DFT results

When SrAu5 in P6/mmm (-1.5% uniaxial strain along [0001]) is calculated with PET-OMat-S (machine-learned potential), the volume is 21.9 Å³ per atom. Experimentally, unstrained SrAu5 (P6/mmm) has a volume of 21.10 Å³/atom (diffraction).

When Nb6CN2 in P-31m, no. 162 (P-31m order with 33% unlike pairs) is calculated with MACE-MPA-0 (machine-learned potential), the volume is 13.9 Å³ per atom.

We ran PET-OMAD-S (machine-learned potential) on Al3B3N5As in Amm2, no. 38 and found that its volume is 11.4 Å³ per atom.

We ran MACE-MPA-0+D3(BJ) (machine-learned potential) on In3GaSe4 in P3m1 (+1% uniaxial strain along [1-100]) and found that its volume is 29.1 Å³ per atom.

When the gadolinium copper oxide Gd2CuO4 in I4/mmm, no. 139 (-1.5% uniaxial strain along [001]) is calculated with GGA-PBE, the volume is 12.9 Å³ per atom. When unstrained Gd2CuO4 (I4/mmm) is measured, the volume is 12.85 Å³/atom (diffraction).

We ran PET-MAD-S 1.6 (machine-learned potential) on the lead germanide PbGe7 in P3m1, no. 156 and found that its volume is 25.3 Å³ per atom.

When Ti3AlC2 in P63/mmc is calculated with PET-MAD-S 1.6 (machine-learned potential), the volume is 12.8 Å³ per atom.

When the tantalum platinum sulfide TaPtS4 in P2/m, no. 10 (at 1.5 GPa) is calculated with PBE+D3(BJ), the volume is 18.4 Å³ per atom.

When the lithium beryllium arsenide LiBeAs in P4/nmm, no. 129 (+2.25% biaxial strain in the (110) plane) is calculated with PBE+D3, the volume is 14.2 Å³ per atom. When unstrained LiBeAs (P4/nmm) is measured, the volume is 14.57 Å³/atom (diffraction).

We ran GGA-PBE on ordered Zr0.25Ti0.75S2 in C222, no. 21 and found that its volume is 21.3 Å³ per atom.

We ran r2SCAN meta-GGA on the tantalum oxide Ta2O5 in Cmmm, no. 65 (+3% uniaxial strain along [100]) and found that its volume is 14.0 Å³ per atom. Experiment gives unstrained Ta2O5 (Pmmm) a volume of 12.73 Å³/atom (diffraction).

We ran LAK on marcasite-type RuP2 in Pnnm and found that its volume is 15.0 Å³ per atom. As measured, it has a volume of 14.42 Å³/atom (diffraction).